Simulation summary

ZnGeBiAs [R3m]
functional: r2SCAN+rVV10
ΔHf: 0.1 eV/atom

Rb4TlSbCl12 [P4/mmm, tetragonal]
functional: r2SCAN+rVV10
ΔHf: -1.6 eV/atom

CoSi15(CN2)8N16 [P1, triclinic]
functional: r2SCAN meta-GGA
modulus of rigidity: 36 GPa
elastic modulus: 95 GPa

Ni5Pt6Sn [Immm, orthorhombic]
functional: r2SCAN meta-GGA
mean atomic volume: 14 A^3/atom

Sr2Ti3Nb4O18 [P21/c], F on O's site
functional: the study of a defect in HSE06 (on r2SCAN's structures)
ionisation energy of the defect's deepest level with respect to the nearer band edge (HSE06): 0.56 eV
dopant donor ionisation energy from the conduction-band edge calculated with HSE06: 0.56 eV

ThPt2Si2 [P4/nmm, tetragonal], neutral missing Pt atom
functional: r2SCAN meta-GGA
M_tot(with vacancy) − M_tot(pristine): 0.00 μ_B

BaV8O16(011) [P-1, triclinic]
functional: r2SCAN+U
ΔE_ads(CO) at a metal/metalloid cation site: -0.51 eV

ilmenite ZnSnO3, face: (0 1 2)
functional: a search for surface states (r2SCAN)
calculated part of the energy gap Eg taken up by surface states: 0.33 eV
calculated extension of filled surface states into the gap from the valence band edge: 0.31 eV
calculated band gap narrowing due to unoccupied surface states: 0.02 eV

MnIn8Si7O28 [Cm, monoclinic]
functional: B3LYP
ΔHf: -2.3 eV/atom

GeSiO4 [P3121]
functional: r2SCAN meta-GGA
calculated minimum direct band gap: 5.36 eV

CsLuZnS3 [Cmcm, orthorhombic]
functional: r2SCAN meta-GGA
mean atomic volume: 27 A^3/atom

CaRh2Sn(331) [Fm-3m, cubic]
functional: r2SCAN meta-GGA
surface energy per unit area: 1.1 J m⁻²

Rb2Pd3S4 [Fddd, orthorhombic]
functional: r2SCAN meta-GGA
modulus of rigidity: 11 GPa
elastic modulus: 29 GPa

Y3VO6 [R-3, rhombohedral]
functional: r2SCAN+U
ΔHf: -3.6 eV/atom

Zr4CoCu [P4/mcc, tetragonal], compare: mixture
functional: RPBE against the same mixture relaxed again
E_RPBE(compound) − E_RPBE(competing-phase mixture): -18 meV per atom

Li7Mg5 [C2/m]
functional: r2SCAN+rVV10
bulk modulus: 24 GPa

rock-salt CaO [Fm-3m], no spin
functional: r2SCAN meta-GGA
mean atomic volume: 14 A^3/atom
experimental value: CaO (Fm-3m): volume 13.97 Å³/atom (293 K, diffraction)

Pt2Cu(102) [Pnma, orthorhombic]
functional: r2SCAN meta-GGA
remark: on (102), S next to Pt, H to Cu and Pt
adsorption energy ΔE_ads of H2S dissociated into neighboring fragments, calculated with r2SCAN: -1.79 eV

AsTe [Fm-3m, cubic]
functional: r2SCAN meta-GGA
mean atomic volume: 26 A^3/atom

Sc6Mg5Hg [Cmmm, orthorhombic]
functional: r2SCAN+rVV10
bulk modulus: 57 GPa

Ir7Sn4B3 [P63/m]
functional: r2SCAN meta-GGA
modulus of rigidity: 85 GPa
elastic modulus: 225 GPa

GeSeS(100) [P2_1/c, monoclinic]
functional: HSE06, as a correction to r2SCAN+rVV10
E_vac − E_VBM (HSE06): 6.40 eV
EA (HSE06, most stable surface): 3.89 eV

Sb2Se2S [Pnma], (100) surface
functional: r2SCAN+rVV10
ionisation energy: 5.4 eV

β-NiZn [Pm-3m, cubic]
functional: r2SCAN meta-GGA
bulk modulus: 170 GPa